Computed values

| crystal | symmetry | method | remark | result | experimental value |
|---|---|---|---|---|---|
| TaNbW₂Co₁₂ | Fmm2 | MACE-MPA-0 (machine-learned potential) | - | shear modulus (Hill average) 97.75 GPa; Young's modulus (Hill average) 257.5 GPa; highest zone-centre vibration of the computed cell 263.9 cm⁻¹; energy of mixing from TaWCo6 and NbWCo6 in the Pmm2 structure -0.698 meV/atom; Poisson's ratio (Hill average) 0.317; longitudinal speed of sound in a polycrystal 5.587 km/s | - |
| MgHgSi₂As₄ | Ama2 | DFT-r2SCAN | - | shear modulus (Hill average) 27.27 GPa; Young's modulus (Hill average) 71.21 GPa; Poisson's ratio (Hill average) 0.306; longitudinal speed of sound in a polycrystal 4.406 km/s; transverse speed of sound in a polycrystal 2.331 km/s; elastic Debye temperature 268.8 K | - |
| cubic vanadium nitride | - | GFN1-xTB (tight binding) | - | shear modulus (Hill average) 46.70 GPa; Young's modulus (Hill average) 127.6 GPa; elastic constant C11 209.8 GPa; elastic constant C12 133.0 GPa; elastic constant C44 53.23 GPa; Poisson's ratio (Hill average) 0.366 | shear modulus 159 GPa (isotropic average), Young's modulus 380 GPa (cubic, 298 K); VN (Fm-3m): C11 533 GPa (film, line-focus acoustic microscopy), C12 135 GPa (film, line-focus acoustic microscopy), C44 133 GPa (film, line-focus acoustic microscopy), Poisson's ratio 0.256 (film, VRH average of measured elastic constants) |
| TiRu₄SiGe₂ | Pmmm | MACE-MPA-0 (machine-learned potential) | - | shear modulus (Hill average) 110.3 GPa; Young's modulus (Hill average) 290.5 GPa; highest zone-centre vibration of the computed cell 316.1 cm⁻¹; energy of mixing from TiRu4Si3 and TiRu4Ge3 in the Pmmm structure 13.60 meV/atom; Poisson's ratio (Hill average) 0.316; longitudinal speed of sound in a polycrystal 6.554 km/s | - |
| GaAl₂PSb₂ | Imm2 | PET-OMAD-S+D3(BJ) (machine-learned potential) | - | shear modulus (Hill average) 31.14 GPa; Young's modulus (Hill average) 80.16 GPa; Poisson's ratio (Hill average) 0.287; Vickers hardness (empirical estimate) 4.702 GPa; longitudinal speed of sound in a polycrystal 4.855 km/s; transverse speed of sound in a polycrystal 2.653 km/s | - |
| Ti₂PdNi₂ | P4/mbm | EAM (force field) | - | shear modulus (Hill average) 33.85 GPa; Young's modulus (Hill average) 93.04 GPa; elastic constant C11 153.5 GPa; elastic constant C12 99.80 GPa; elastic constant C13 118.0 GPa; elastic constant C33 132.8 GPa | - |
| Co₂Ni₃Al₅ | C2/m | MACE-MPA-0 (machine-learned potential) | - | shear modulus (Hill average) 81.31 GPa; Young's modulus (Hill average) 211.3 GPa; Poisson's ratio (Hill average) 0.299; longitudinal speed of sound in a polycrystal 6.876 km/s; transverse speed of sound in a polycrystal 3.679 km/s; elastic Debye temperature 536.5 K | - |
| DyTi₂In₄ | I4/mmm | PET-OMat-S (machine-learned potential) | - | shear modulus (Hill average) 41.72 GPa; Young's modulus (Hill average) 105.4 GPa; elastic constant C11 124.6 GPa; elastic constant C12 57.62 GPa; elastic constant C13 53.36 GPa; elastic constant C33 95.90 GPa | - |
| HfZr₃Ti₄Ge₄ | Amm2 | PET-OMat-S (machine-learned potential) | - | shear modulus (Hill average) 60.33 GPa; Young's modulus (Hill average) 155.6 GPa; highest zone-centre vibration of the computed cell 304.2 cm⁻¹; energy of mixing from HfTiGe and ZrTiGe in the I4/mmm structure 0.738 meV/atom; Poisson's ratio (Hill average) 0.289; longitudinal speed of sound in a polycrystal 5.332 km/s | - |
| La₆SbBi₃As₂ | C2 | PET-OMAD-S (machine-learned potential) | - | shear modulus (Hill average) 15.76 GPa; Young's modulus (Hill average) 42.90 GPa; highest zone-centre vibration of the computed cell 137.2 cm⁻¹; energy of mixing from La6SbBi5 and La6SbAs5 in the C2/m structure 2.606 meV/atom; Poisson's ratio (Hill average) 0.361; longitudinal speed of sound in a polycrystal 3.171 km/s | - |
| K₃MoO₃F₃ | R3 | DFT-PBEsol | - | shear modulus (Hill average) 15.57 GPa; Young's modulus (Hill average) 40.54 GPa; elastic constant C11 62.97 GPa; elastic constant C12 30.45 GPa | - |
| SrCaB4C4 | I422 | PET-OMat-S (machine-learned potential) | - | shear modulus (Hill average) 84.89 GPa; Young's modulus (Hill average) 207.5 GPa; highest zone-centre vibration of the computed cell 1260 cm⁻¹; energy of mixing from SrB2C2 and CaB2C2 in the I4/mcm structure 11.60 meV/atom; Poisson's ratio (Hill average) 0.222; longitudinal speed of sound in a polycrystal 8.636 km/s | - |
| Ti₂B | C2/m | SevenNet-l3i5 (machine-learned potential) | - | shear modulus (Hill average) 66.69 GPa; Young's modulus (Hill average) 174.0 GPa; Poisson's ratio (Hill average) 0.305; longitudinal speed of sound in a polycrystal 7.244 km/s; transverse speed of sound in a polycrystal 3.839 km/s; elastic Debye temperature 542.8 K | - |
| CaAu2Zn5 | Immm | SevenNet-l3i5 (machine-learned potential) | - | shear modulus (Hill average) 14.93 GPa; Young's modulus (Hill average) 41.84 GPa; Poisson's ratio (Hill average) 0.401; longitudinal speed of sound in a polycrystal 3.285 km/s; transverse speed of sound in a polycrystal 1.336 km/s; elastic Debye temperature 169.1 K | - |
| Au₅In | P2/m | SevenNet-0 (machine-learned potential) | - | shear modulus (Hill average) 2.61 GPa; Young's modulus (Hill average) 7.79 GPa; Poisson's ratio (Hill average) 0.489; longitudinal speed of sound in a polycrystal 2.770 km/s; transverse speed of sound in a polycrystal 0.402 km/s; elastic Debye temperature 51.50 K | - |
| In₂TeS | Cm | r2SCAN+D3(BJ) | - | shear modulus (Hill average) 13.95 GPa; Young's modulus (Hill average) 35.54 GPa; Poisson's ratio (Hill average) 0.274 | - |
| Ti₄NbCN₄ | I4/mmm | PET-OMAD-S (machine-learned potential) | - | shear modulus (Hill average) 163.7 GPa; Young's modulus (Hill average) 406.4 GPa; elastic constant C11 471.6 GPa; elastic constant C12 202.0 GPa; elastic constant C13 109.3 GPa; elastic constant C33 574.0 GPa | - |
| Pd₃C | P6₃22 | PET-OMAD-S (machine-learned potential) | - | shear modulus (Hill average) 66.72 GPa; Young's modulus (Hill average) 180.7 GPa; elastic constant C11 287.2 GPa; elastic constant C12 168.7 GPa; elastic constant C13 165.4 GPa; elastic constant C33 280.9 GPa | - |
| Ca₂IrPdZn | Imm2 | PET-MAD-S 1.6 (machine-learned potential) | - | shear modulus (Hill average) 36.88 GPa; Young's modulus (Hill average) 95.47 GPa; Poisson's ratio (Hill average) 0.294; longitudinal speed of sound in a polycrystal 4.199 km/s; transverse speed of sound in a polycrystal 2.267 km/s; elastic Debye temperature 275.0 K | - |
| NaLi2TeF | P4/mmm | DFT-PBEsol | - | shear modulus (Hill average) 25.36 GPa; Young's modulus (Hill average) 62.21 GPa; energy of mixing from Na3TeF and Li3TeF in the Pm-3m structure 48.62 meV/atom; Poisson's ratio (Hill average) 0.227; longitudinal speed of sound in a polycrystal 4.437 km/s; transverse speed of sound in a polycrystal 2.638 km/s | - |
| CaRh₃Ge₂ | P6/mmm | DFT-PBEsol | - | shear modulus (Hill average) 83.76 GPa; Young's modulus (Hill average) 212.9 GPa; elastic constant C11 239.3 GPa; elastic constant C12 75.77 GPa; elastic constant C13 117.0 GPa; elastic constant C33 329.6 GPa | - |
| CsKNa₂Te₂ | P2₁/m | MACE-MPA-0 (machine-learned potential) | - | shear modulus (Hill average) 7.43 GPa; Young's modulus (Hill average) 19.35 GPa; Poisson's ratio (Hill average) 0.302; longitudinal speed of sound in a polycrystal 2.765 km/s; transverse speed of sound in a polycrystal 1.472 km/s; elastic Debye temperature 145.4 K | - |
| Y6Cu4AgAu | I4/mmm | DFT-PBEsol | doubtful | shear modulus (Hill average) 34.94 GPa; Poisson's ratio (Hill average) 0.311; longitudinal speed of sound in a polycrystal 4.200 km/s; transverse speed of sound in a polycrystal 2.200 km/s; elastic Debye temperature 265.8 K | - |
| Y₃Ga₂Sn₂ | C2/m | PET-OMat-S (machine-learned potential) | - | shear modulus (Hill average) 34.35 GPa; Young's modulus (Hill average) 87.14 GPa; highest zone-centre vibration of the computed cell 242.2 cm⁻¹; Poisson's ratio (Hill average) 0.269; longitudinal speed of sound in a polycrystal 4.217 km/s; transverse speed of sound in a polycrystal 2.372 km/s | - |